Calculated properties

Within r²SCAN+D3(BJ)-ATM, the (11-20) face of GaInS3 in R3c (d_slab = 9.5 Å) is found to have a CBM depth below vacuum of 5.28 eV.
The (10-10) face of TlKCl2 in P-3m1 (d_slab = 11.2 Å) was studied in PBEsol, where its CBM depth below vacuum equals 2.49 eV.
A two-dimensional crystal of 2H-tin disulfide (3L) was studied in HSE03, where its CBM depth below vacuum equals 5.03 eV. In experiments on SnS2 (P-3m1), the electron affinity is 4.16 eV (single crystal, 300 K, slight surface contamination, possible band bending, XPS and IPES).
The (11-20) face of ZnMgSSe in R3m (d_slab = 4.0 Å) was studied in r2SCAN, where its CBM depth below vacuum equals 3.02 eV.
Within r2SCAN, the (100) face of Al5P3As2 in Imm2 (d_slab = 5.9 Å) is found to have a CBM depth below vacuum of 5.13 eV.
Within PBE, a two-dimensional crystal of Bi2Sb2SeS3Te2 is found to have a CBM depth below vacuum of 4.75 eV.
The (110) face of zinc-blende indium antimonide (d_slab = 11.7 Å) was studied in r2SCAN, where its CBM depth below vacuum equals 3.98 eV. When the (110) surface of InSb (F-43m) is measured, the electron affinity is 4.59 eV (single crystal, (110) face, photoelectric threshold minus gap).
Within PBE0@PBE, a two-dimensional crystal of ε-indium monoselenide (2L) is found to have a CBM depth below vacuum of 4.10 eV. As measured, InSe (layered, R3m) has an electron affinity of 4.45 eV (few layers).
Within PBEsol, the (110) surface of CsSrCl3 in Cmcm (12.4 Å film) is found to have a CBM depth below vacuum of 1.97 eV.
The (111) face of cuprite-type silver oxide (d_slab = 10.9 Å) was studied in LDA, where its CBM depth below vacuum equals 5.01 eV.
Within PBE, the (110) face of zinc-blende gallium antimonide (d_slab = 11.0 Å) is found to have a CBM depth below vacuum of 4.08 eV. Experiment gives it an electron affinity of 4.06 eV (single crystal, (110) face, photoelectric threshold minus gap).
A (100)-oriented film of zinc oxide (roughly 11 angstroms thick) was studied in PBEsol, where its CBM depth below vacuum equals 4.72 eV.
Within r2SCAN, the (100) surface of ZrO2 in P42/nmc (9.0 Å film) is found to have a CBM depth below vacuum of 1.81 eV. Measurements on ZrO2 (phase not stated) find an electron affinity of 2.5 eV.
The (11-20) face of SnPb4Se5 in R-3m (d_slab = 8.6 Å) was studied in r2SCAN, where its CBM depth below vacuum equals 3.57 eV.
Within PBE0@PBE, the (010) face of AlGa2NP2 in Cm (d_slab = 3.7 Å) is found to have a CBM depth below vacuum of 2.92 eV.
The (11-20) surface of Li2TaNbO6 in R-3 (5.2 Å film) was studied in HSE06@PBE (remark: doubtful: the cells may differ in a second way, such as a distortion that only some of them made, so their differences needn't come from the stated change), where its CBM depth below vacuum equals 2.25 eV.
The (10-10) face of w-boron nitride in P63mc (d_slab = 11.0 Å) was studied in HSE06@PBE, where its CBM depth below vacuum equals 1.99 eV. Experimentally, BN (cubic, F-43m) has an electron affinity of -0.3 eV.
The (11-20) face of RbCsH2 in R-3m (d_slab = 4.3 Å) was studied in PBEsol, where its CBM depth below vacuum equals 0.82 eV.
A two-dimensional crystal of PtSnS4 in C2/m (1L) was studied in HSE06@PBE, where its CBM depth below vacuum equals 4.64 eV.
The (010) face of α-PbO2-type germanium dioxide (d_slab = 8.1 Å) was studied in PBE, where its CBM depth below vacuum equals 6.45 eV.
A two-dimensional crystal of BiSbSTe2 in R3m (2L) was studied in LDA+SOC (remark: doubtful), where its CBM depth below vacuum equals 4.99 eV.
The (110) face of behierite (BTaO4) (d_slab = 6.6 Å) was studied in PBE, where its CBM depth below vacuum equals 4.69 eV.
The (110) face of CsCl-type cesium auride in Pm-3m (d_slab = 6.2 Å) was studied in PBEsol, where its CBM depth below vacuum equals 2.10 eV. Experiment gives CsAu (Pm-3m) an electron affinity of 1.5 eV.
A two-dimensional crystal of Bi2Y2Se3Te3 in Cm (1L) was studied in PBE0@PBE (remark: doubtful), where its CBM depth below vacuum equals 3.23 eV.
Within LDA, the (11-20) face of InZnScO4 in R3m (d_slab = 8.5 Å) is found to have a CBM depth below vacuum of 3.90 eV.
Within LDA, the (0001) surface of beta-Ge3N4 in P63/m (4.7 Å film) is found to have a CBM depth below vacuum of 5.95 eV.
A neutral Se vacancy (V_Se) in a sheet of CdSbSe3 (supercell of 30 atoms) was studied in SCAN (remark: doubtful), where its CBM depth below vacuum equals 4.86 eV.
Within PBEsol, the (11-20) face of rhodium trifluoride in R-3c (d_slab = 4.9 Å) is found to have a CBM depth below vacuum of 6.81 eV.
The (110) face of zinc-blende cadmium telluride (d_slab = 13.8 Å) was studied in PW91, where its CBM depth below vacuum equals 4.04 eV. Experimentally, CdTe (cubic, F-43m) has an electron affinity of 4.28 eV.
A two-dimensional crystal of Mo3SeS2Te3 was studied in PBEsol (remark: doubtful), where its CBM depth below vacuum equals 3.38 eV.
The (100) face of t-hafnium oxide (d_slab = 5.4 Å) was studied in HSE06@PBE, where its CBM depth below vacuum equals 1.73 eV. Measurements on HfO2 (phase not stated) find an electron affinity of 2.5 eV.
The (11-20) face of Al3In2P2As3 in R3m (d_slab = 4.1 Å) was studied in PBE, where its CBM depth below vacuum equals 3.65 eV.